Formula & Space group & Case & Theory & Remark & Result & experiment \\
\hline
C4H10F4GeS2 & P21/c & - & LDA & - & formation enthalpy -0.9 eV per atom & - \\
SrAu2Zn2 & P4/nmm & - & N12 & - & mean atomic volume 21 Å³ per atom & - \\
fluorite-type SiO2 & Fm-3m & - & CHGNet 0.3.0 (machine-learned potential) & - & mean atomic volume 8 Å³ per atom & SiO2 (P3121): volume 12.62 Å³/atom (diffraction) \\
Al4CaCo4N8Sr & P1 & - & SevenNet-0 (machine-learned potential) & without LO-TO splitting & highest-frequency Γ mode without LO–TO splitting 616 cm^-1 & - \\
HfBi & P213 & - & vdW-DF-cx & doubtful: it includes the strain energy of another functional's geometry & formation enthalpy -0.3 eV per atom & - \\
GeNi3PdRu2Si2 & Ama2 & - & r2SCAN & - & mean atomic volume 12 Å³ per atom & - \\
Nb7Ru & I4/mmm & - & PBEsol & - & mean atomic volume 17 Å³ per atom & - \\
CuNiO2 & C2/c & - & MS-PBEl & - & density of electronic states g(E) within roughly 0.2 eV on either side of the Fermi level 0.297 states/eV per atom; spin polarisation near the Fermi level 96.95 %; maximum atom-resolved spin moment 1.013 μ_B & - \\
AgBiSe4Si & C2 & I-4 configuration & DD-r2SCANH & doubtful: the cells may differ in a second way, such as a distortion that only some of them made, so their differences needn't come from the stated change & calculated band gap 1.2 eV & - \\
Co3Nb4Ni3Ti2 & Pm & - & HSE06 & - & calculated band gap 0.0 eV & - \\
GaAl4N2As3 & I-4m2 & - & PBEsol & - & frequency of the lowest Γ-point optical mode (negative values denote imaginary frequencies) 64.65 cm^-1 & - \\
VFe & Imma & - & SevenNet-0 (machine-learned potential) & - & formation enthalpy -0.2 eV per atom & - \\
PtS2SnTe2 & Imm2 & -1% uniaxial strain parallel to [010] & PBEsol & - & density of electronic states g(E) within roughly 0.4 eV on either side of the Fermi level 0.279 states/eV per atom; ΔE vs. the undeformed cell 0.345 meV per atom; uniaxial stress (+ tensile, − compressive) -0.411 GPa & - \\
Br2ClHTl4 & P2/m & - & PBEsol & - & mean atomic volume 30 Å³ per atom & - \\
N-Nb2O5 & C2/m & +1% isotropic strain within the (001) plane & r2SCAN & - & calculated Eg^dir 2.500 eV & unstrained Nb2O5 (orthorhombic, Pbam): band gap 3.5 eV \\
Sr2Au3Ag4 & Fmmm & +1.5% uniaxial strain along [001] & MACE-MPA-0 (machine-learned potential) & - & ΔE vs. the undeformed cell 1.104 meV per atom; uniaxial stress (+ tensile, − compressive) 1.038 GPa & - \\